Calculated properties

formula	space group	system	method	remark	result	observed
monoclinic ordered Ge0.5Si0.5O2	P2_1, monoclinic	+0.75% shear strain between [001] and [010]	DFT-PBEsol	-	electron effective mass 0.67 electron masses	-
monoclinic NaLaZr2O6	Cm, monoclinic	-	SevenNet-0 (machine-learned potential)	-	formation energy -3.13 eV per atom	-
B1 AgCl	-	started as P21/m	DFT-PBEsol	-	formation energy -0.42 eV per atom	formation enthalpy = -127.1 kJ/mol, or -0.6587 eV/atom (chlorargyrite, 298.15 K)
orthorhombic BaPbZr2O6	Pmm2, orthorhombic	-	SevenNet-0 (machine-learned potential)	-	lowest optical phonon at the zone centre (negative if imaginary) 47.20 cm⁻¹	-
Cs2FeCdGe6N6	Fm-3m	-	TPSS	-	hole mass (harmonic mean over directions) 0.885 m_e	-
cubic perovskite LaAlO3	-	+1.6% uniaxial strain along [111], other dimensions held	PW91	-	energy relative to the unstrained cell 3.259 meV/atom; uniaxial stress, positive in tension 6.081 GPa	-
hexagonal ordered InGa0.5Al0.5O3	P-6m2, hexagonal	-	DFT-PBE	-	electron effective mass 0.22 electron masses	-
monoclinic ordered Si0.75Ge0.25O2	P2, monoclinic	-	PBEsol+U	-	calculated smallest direct gap 4.124 eV	-
tetragonal ScGaP2O8	P-4, tetragonal	-2% biaxial strain in the (001) plane	DFT (r2SCAN)	-	electron effective mass 0.67 electron masses	-
tetragonal La2CoCuSb4	P-4m2, tetragonal	+0.75% biaxial strain in the (001) plane	DFT-PBEsol	-	density of states within about 0.2 eV of the Fermi level 0.695 states/eV per atom; spin polarisation near the Fermi level -29.63 %; energy relative to the unstrained cell 1.156 meV/atom; mean in-plane stress, positive in tension 1.028 GPa	-
HfZrSe6	-	sheet, +2% biaxial strain in its plane	DFT (r2SCAN)	doubtful	ionization energy 5.65 eV	-
CdZn	P-6m2	-	rSCAN	-	calculated band gap 0.00 eV	-
trigonal Ge2Al2Te5	P-3m1, trigonal	-1.2% biaxial strain in the (0001) plane	rev-vdW-DF2	-	volume 26.9 Å³ per atom	-
orthorhombic FeNi2	Cmcm, orthorhombic	-	DFT-PBEsol	-	magnetic moment 1.33 μB per atom	FeNi2 (alloy, Fm-3m): saturation moment per atom = 1.444 μB (2 K, SQUID)
tetragonal ordered Sr0.5Ca0.5RuO3	P4/mmm, tetragonal	at 12 GPa	DFT-PBEsol	-	volume 11.1 Å³ per atom	-
W2MoSi6	C222	-	DFT-PBEsol	-	longest distance from Mo to its first shell of neighbours 2.673 Å	-
trigonal La3LuO6	P3m1, trigonal	-	DFT-PBE	-	formation energy -3.45 eV per atom	-
orthorhombic Li2Sn2O5	Ccc2, orthorhombic	-	SevenNet-l3i5 (machine-learned potential)	-	volume 15.8 Å³ per atom	-
HfGe3Si2N8	Pm	-	HSE06@PBE	-	calculated smallest direct gap 3.788 eV	-
cubic ordered CuI0.25Cl0.75	P-43m, cubic	-1% biaxial strain in the (111) plane	DFT (r2SCAN)	without LO-TO splitting	highest zone-center phonon 227 cm⁻¹	-
tetragonal ordered Ge0.25Si0.75	P-4m2, tetragonal	-4.5% biaxial strain in the (001) plane	GFN1-xTB (tight binding)	without LO-TO splitting	highest zone-center phonon 465 cm⁻¹	Ge0.25Si0.75 (diamond-type random alloy, Fd-3m): highest zone-centre phonon = 502 cm⁻¹ (film, 300 K, Raman scattering)
Ag	Fm-3m	-	GFN1-xTB (tight binding)	-	bulk modulus 113 GPa	bulk modulus = 103.6 GPa (single crystal, from (C11+2C12)/3, ultrasonic)
orthorhombic KMnSnF7	Cmcm, orthorhombic	-	PBE+U	-	formation energy -2.96 eV per atom	-
orthorhombic PbGeO2	Cmc2_1, orthorhombic	on the lattice of SnGeO2	HSE06@PBE	-	calculated band gap 2.28 eV	-